First-principles data

With HSE06 hybrid DFT, we obtain for VO2F·H2O (P1) a calculated direct band gap of 4.00 eV.
With HSE06 hybrid DFT, we obtain for LuZnBe(PO4)F4 (Cm) a calculated direct band gap of 6.53 eV.
Experimentally, Al0.25Ga0.75N (alloy, amorphous) has an optical gap of 4.1 eV (film, from transmission cutoff near 300 nm, UV-visible transmission). Experimentally, AlGa3N4 (alloy, P63mc) has a band gap of 3.95 eV (film, 106 nm, 300 K, spectroscopic ellipsometry). Calculations on AlGa3N4 (Pmn21) with HSE06 hybrid DFT yield a calculated direct band gap of 3.79 eV and a calculated band-gap energy (incl. SOC) of 3.78 eV.
With HSE06 hybrid DFT, we obtain for Zn2CuLuO4 (R-3m) a calculated direct band gap of 3.41 eV.